Simulation summary

We ran AM05 on ZrSn3Te8 (R-3m) and found that its mean atomic volume is 31.6 Å³ per atom.
We ran PBEsol+SOC on LiIn (Pm-3m) and found that its electronic DOS in a window of about ±0.2 eV centered on the Fermi energy is 0.290 states/eV per atom, its Fermi-surface average of vF is 12.05 10⁵ m/s and its energy relative to the Fd-3m phase is -6.51 meV atom⁻¹.
We ran PBEsol on BeZnS2 (P3m1) and found that its enthalpy of formation is -0.90 eV atom⁻¹.
When GeZnO2 (Cmmm) is calculated with LDA+U, the mean atomic volume is 14.3 Å³ per atom.
When Hf2TiVO8 (Cm) (+2.4% biaxial strain parallel to (001)) is calculated with PBEsol, the maximum distance from V to its first-shell neighbors is 1.665 Å and the strain perpendicular to the (001) plane is -1.331 %.
When Si (I4/mmm) is calculated with PET-OMat-S (machine-learned potential), the energy referenced to the white-tin (A5) structure is 170.9 meV atom⁻¹.
When Ni2Ge (P63/mmc) (at 9 GPa) is calculated with PBE+SOC, the electronic DOS in a window of about ±0.2 eV centered on the Fermi energy is 0.568 states/eV per atom.
Experiment gives unstrained MnFeAl2 (alloy, Pm-3m) a saturation moment per atom of 0.4725 μB (5 K, vibrating sample magnetometry). We ran optB86b-vdW on MnFeAl2 (P4/mmm) (under uniaxial strain of -1.5% in the [100] direction, other dimensions fixed) and found that its magnetic moment is 0.60 μ_B/atom.
We ran PBEsol on LaAlPAs (P3m1) and found that its mean atomic volume is 27.9 Å³ per atom.
When RuNiAl2 (Pmmm) (P4/mmm site ordering, fraction of unlike pairs = 33%) is calculated with PBEsol, the mass density is 7.053 g cm⁻³ and the average nearest-neighbor distance is 2.537 Å.
We ran PBE on tetragonal AgGaS2 (I-42d starting geometry) and found that its lowest zone-center optical phonon frequency (negative if imaginary) is 34.96 cm^-1.
As measured, unstrained WSe2 (P63/mmc) has a band gap of 1.35 eV (295 K, optical absorption and photoresponse). When WSe2 (P63/mmc) (on the lattice of WS2) is calculated with r2SCAN+rVV10, the calculated bandgap is 0.83 eV.